DFT results

Experiment gives CaMoO4 (I41/a) a volume of 12.99 Å³/atom (298 K, diffraction). Calculations on scheelite-type calcium molybdate (without spin polarization) with r²SCAN yield a V/N of 12.9 Å3/atom.
With r²SCAN, we obtain for Sc$_{6}$RuBi$_{2}$ (P-62m, hexagonal) a V/N of 23.2 Å3/atom.
In experiments on Ni2C6P2O9 (P-43m), the volume is 18.00 Å³/atom (diffraction). With r²SCAN+rVV10, we obtain for Ni$_{2}$C$_{6}$P$_{2}$O$_{9}$ (P-43m, cubic) a V/N of 17.8 Å3/atom.
With r²SCAN, we obtain for TiNb$_{4}$In (Amm2, orthorhombic) a V/N of 18.3 Å3/atom.
With r²SCAN, we obtain for Sr$_{2}$LaO$_{3}$ (Immm, orthorhombic) a V/N of 17.1 Å3/atom.
When KCl (Fm-3m) is measured, the volume is 31.15 Å³/atom (diffraction). Calculations on potassium chloride (KCl) with r²SCAN yield a V/N of 31.1 Å3/atom.
Calculations on MgCd$_{2}$Te$_{3}$ (Cc, monoclinic) with r²SCAN yield a V/N of 34.7 Å3/atom.
With r²SCAN, we obtain for La$_{2}$ZrN$_{3}$ (Immm, orthorhombic) a V/N of 15.9 Å3/atom.
Calculations on Cr3Si-type Mo$_{3}$Sn with r²SCAN yield a V/N of 16.5 Å3/atom.
With r²SCAN, we obtain for Li$_{2}$Mg$_{7}$ (Fmmm, orthorhombic) (without spin polarization) a V/N of 21.4 Å3/atom.
With r²SCAN+rVV10, we obtain for In2GeTe (R-3m) a V/N of 25.9 Å3/atom.
With r²SCAN, we obtain for Nd2InTe (R-3m) a V/N of 32.5 Å3/atom.
With r²SCAN, we obtain for Ta$_{3}$MoCo$_{2}$ (Fmm2, orthorhombic) a V/N of 15.0 Å3/atom.
Calculations on Ca7SnMo8O32 (I-4) with r²SCANh yield a V/N of 13.0 Å3/atom.
With PBEsol, we obtain for Mg$_{5}$Ag$_{3}$ (I4/mcm, tetragonal) a V/N of 19.1 Å3/atom.
In the lab, CsNaSe (P4/nmm) shows a volume of 33.56 Å³/atom (diffraction). With r²SCAN+rVV10, we obtain for CsNaSe (P4/nmm) a V/N of 32.8 Å3/atom.
With r²SCAN+rVV10, we obtain for ScCdSn (I4/mmm, tetragonal) a V/N of 22.5 Å3/atom.
Calculations on Cu3Al (P4/nmm) with r²SCAN yield a V/N of 12.4 Å3/atom.
Calculations on Tm$_{5}$Te$_{8}$ (C2/m, monoclinic) with r²SCAN+rVV10 yield a V/N of 34.0 Å3/atom.
With r²SCAN+rVV10, we obtain for Ag2SnSeS2 (Imm2) a V/N of 25.1 Å3/atom.
With r²SCANh, we obtain for Ag$_{8}$Ga$_{7}$BO$_{16}$ (C2/m, monoclinic) a V/N of 11.4 Å3/atom.
Calculations on Sc$_{31}$MoAg$_{32}$ (Im-3m, cubic) with r²SCAN yield a V/N of 19.8 Å3/atom.
With r²SCAN+rVV10, we obtain for Cs$_{2}$Hg$_{3}$Se$_{4}$ (Ibam, orthorhombic) a V/N of 32.1 Å3/atom.
With r²SCAN, we obtain for Pd$_{3}$Cu$_{2}$ (P4/mmm, tetragonal) a V/N of 13.6 Å3/atom.